Calculated properties

Ag₂CdGeTe₄ (I4̄, tetragonal)
functional: strained cells' stresses (r²SCAN+rVV10)
longitudinal elastic modulus (AMSET input): 64 GPa

monoclinic strontium metaniobate
functional: r2SCAN
bulk modulus: 120 GPa

pyrochlore holmium tin oxide
functional: r2SCAN
V/N: 12.6 Å³ per atom

2H-AgNiO2 (P63/mmc)
functional: r2SCAN
average interband ε_2 from 800 to 2500 nm: 4.9
mean absorption cross section per unit volume of a small sphere in water at wavelengths from 700 to 1350 nm: 10.6 μm² per μm³
mean absorption cross section per unit volume of a small sphere in water at wavelengths from 400 to 700 nm: 10.7 μm² per μm³

Sc4N3 (R-3m)
functional: r2SCAN
ρ_ph(300 K) along the best-conducting direction (r2SCAN, SOC-corrected where applicable): 16.69 μΩ-cm

Ca2VN3 (C2/c)
functional: a fit to the RPA's screening (on r²SCAN's bands)
screening parameter: 1.37 Å⁻¹

Fe2Pt5 (C2/c), (31-2) surface
functional: r2SCAN
electron work function: 5.17 eV

yttrium copper arsenide (YCuAs₂) (P4/nmm, tetragonal), (102) surface
functional: r2SCAN
electron work function: 3.96 eV

ZnSc2O4 (Fd-3m), temperature: 300, grain: 20, mass of: Zn, mass: 28.1
functional: Boltzmann equation in r²SCAN, with Zn's mass set to 28.1
share of κ_lat due to interband phonon tunnelling at 300 K (r2SCAN, Boltzmann equation, mass substitution on one element): 3.47 %
relative weight of four-phonon processes in the scattering of heat-conducting phonons at 300 K after changing the mass of one atomic species (r2SCAN Boltzmann transport): 4.5 %
phonon mean free path at 50% cumulative lattice thermal conductivity at 300 K (BTE, r2SCAN, one element's mass changed): 92.5 nm
r2SCAN phonon thermal conductivity in the a direction at 300 K from Boltzmann transport theory with one element's mass artificially altered: 17.37 W/m·K
b-direction κ_ph at 300 K from the Peierls–Boltzmann equation at the r²SCAN level, with one element assigned a different atomic mass: 17.37 W/m·K
c-axis lattice thermal conductivity at 300 K from the Boltzmann transport equation in r2SCAN with the atomic mass of one element altered: 17.37 W/m·K

sodium lanthanum oxide (Na₃LaO₃) (Pm3̄m, cubic)
functional: r2SCAN
κ_L along a at 300 K (BTE, r2SCAN): 5.63 W/m·K
κ_L along b at 300 K (r2SCAN, phonon BTE): 5.63 W/m·K
c-axis κ_lat at 300 K from first-principles Boltzmann transport (r²SCAN): 5.63 W/m·K
mean free path above which phonons carry half of the heat at 300 K (Boltzmann transport, r²SCAN): 20.8 nm
isotropic average of the lattice thermal conductivity tensor at 300 K without isotopic disorder (phonon Boltzmann equation, r2SCAN meta-GGA): 5.64 W/m·K
r2SCAN four-phonon scattering fraction for heat-carrying modes at 300 K: 17.88 %

barium hafnium oxide (Ba₃Hf₂O₇) (I4/mmm, tetragonal)
functional: HSE06
calculated energy band gap: 5.21 eV

CdZn2Te3 (Imm2)
functional: r2SCAN
shear modulus G: 21 GPa
E-modulus: 54 GPa

palladium telluride (Pd₂Te) (Pnma, orthorhombic)
functional: r²SCAN, from the optical spectrum
ω_p,intra: 3.85 eV

4H-carborundum
functional: HSE06
V/N: 10.3 Å³ per atom
expt.: SiC (27-layer polytype, R3m): volume = 10.34 Å³/atom (diffraction)

Pb3ZnNb2O9 (Cm), gap: HSE06, wavelength: 589, thickness: 500
functional: r²SCAN with independent particles and HSE06's gap
spread in the absorption edge across light polarizations: 0.04 eV
absorption coefficient at 589 nm: 0.00 per μm
maximum theoretical power conversion efficiency (PCE) of a solar absorber layer 500 nm thick: 0.1 %
electronic contribution to the relative permittivity at the independent-particle level: 5.59
constringence: 21.1

Ga₂GeTe (I4̄2d, tetragonal)
functional: Boltzmann equation in r²SCAN
r2SCAN BTE coherent share of κ_lat at 300 K: 1.52 %
highest-to-lowest directional ratio of lattice thermal conductivity κ_l at 300 K obtained by solving the BTE with r2SCAN force constants: 1.10
minimum over directions of the r2SCAN lattice thermal conductivity (LTC) at 300 K: 9.20 W/m·K
r2SCAN BTE mode-averaged phonon linewidth normalized by frequency at 300 K: 0.93 %
orientation-averaged phonon thermal conductivity at 300 K from r²SCAN Boltzmann transport calculations: 9.80 W/m·K

cadmium(II) telluride (100) surface
functional: r²SCAN+rVV10
E_surf: 0.44 J/m2

titanium silicide (Ti₅Si₄) (P4₁2₁2, tetragonal)
functional: r2SCAN
bulk modulus: 151 GPa

SrGeSe₂ (Pmc2₁, orthorhombic)
functional: HSE06
calculated minimum direct band gap: 1.23 eV
calculated band gap including spin-orbit coupling: 1.11 eV

stannite CuZn₂GaSe₄
functional: DD-r²SCANH with spin-orbit coupling
difference between the lowest direct and fundamental band gaps (E_dir − E_g) in DD-r2SCANH: 0.00 eV

Au₂TeSe₂ (C2/m, monoclinic)
functional: r²SCAN+rVV10
intermediate-to-maximum principal plasma frequency ratio: 0.96
solar absorptance of a flat surface: 39 %
visible light transmission (VLT) at 200 nm film thickness: 0.00 %
LSPR quality factor −ε′/ε″ (λ = 555 nm): 0.35
reflectivity at 555 nm: 58 %
polarization contrast in reflectance at 555 nm: 34 points

nickel titanium silicide (Ni₂TiSi) (Fm3̄m, cubic)
functional: r²SCAN, intrinsic part, bands filled at 300 K
spin Hall conductivity (r2SCAN): 135 ħ/e S/cm
r2SCAN spin Hall conductivity with spin polarization parallel to the spin current: 0 ħ/e S/cm

titanium chromium silicide (Ti₂Cr₃Si) (P6₃/mmc, hexagonal)
functional: r²SCAN, from the optical spectrum
ω_p,intra: 3.71 eV

spinel MgRh₂O₄
functional: r2SCAN
largest principal value of the r2SCAN BTE lattice thermal conductivity tensor at 300 K: 55.88 W/m·K